Computed values

1. β-MgCl2 (No. 164), nanosheet, layer count 1: LDA ionization energy 8.4 eV
2. BeCd4Se2Te3 (No. 8), (010) slab, 8.7 Å thick layer: LDA ionization energy 5.7 eV
3. Hf2TiS6, neutral Hf vacancy in a sheet, 36-atom cell: PBEsol (remark: doubtful: the moment doesn't fit the electron count, so bands are partly filled on this k-mesh) net spin moment of the cell 1.5 μB, largest spin moment on one atom 0.154 μB
4. SnGe4Se2Te3 (Cm), (010) surface, 6.2 Å film: PBEsol calculated band gap 0.5 eV
5. ZrS2 (No. 29): PBEsol volume 19 Å³/atom
6. CaPd2As2 (No. 139), (100) slab, 4.3 Å thick layer: r2SCAN+rVV10 (remark: doubtful) density of states within about 0.2 eV of the Fermi level 0.403 states/eV per atom
7. TaSiC2 (No. 186), neutral Li interstitial, 32-atom cell, chemical potentials of the pure elements: PBEsol (remark: doubtful: it includes the strain energy of another functional's geometry) formation energy 0.2 eV
8. CoAl6 (Immm), (110) surface, 11.3 Å film: PBEsol calculated band gap 0.0 eV
9. monoclinic ZrO2 (No. 14): PBEsol volume 12 Å³/atom; vs observed: volume = 11.73 Å³/atom (298 K, diffraction)
10. Na2MgSiO4 (No. 7), neutral native Mg interstitial, 32-atom cell, chemical potentials of the pure elements: WC (remark: doubtful: it includes the strain energy of another functional's geometry) formation energy 3.2 eV
11. K3P (No. 194), (0001) slab, 4.9 Å thick layer: PBEsol electron affinity 1.7 eV
12. Y2O3 (No. 167), (0001) slab, 10.1 Å thick layer: PBEsol (remark: doubtful: it includes the strain energy of another functional's geometry) surface energy 1.6 J/m2; vs observed: Y2O3 (cubic, Ia-3): mean surface energy = 1.66 J/m² (surface enthalpy)